Computed values

formula & symmetry & case & functional & result & expt. \\
\hline
LiCuS & Cmcm, No. 63 & - & DFT (PBEsol) & formation energy -0.73 eV/atom & - \\
V6NiP & P-3, No. 147 & - & HISS & density of states within about 0.4 eV of the Fermi level 0.625 states/eV per atom & - \\
V5S8 & C2/m, No. 12 & +1.5% biaxial strain in the (100) plane & r2SCAN meta-GGA & largest spin moment on one atom 1.980 μB; energy relative to the unstrained cell 3.898 meV/atom; mean in-plane stress, positive in tension 2.397 GPa & unstrained V5S8 (C2/m): ordered moment = 1.5 μB (for V, neutron diffraction) \\
TiNi6Ge & P4/mmm, No. 123 & - & DFT (PBEsol) & elastic constant C33 304.6 GPa; elastic constant C44 134.9 GPa; Poisson's ratio (Hill average) 0.296; longitudinal speed of sound in a polycrystal 6.334 km/s; transverse speed of sound in a polycrystal 3.410 km/s; elastic Debye temperature 508.1 K & - \\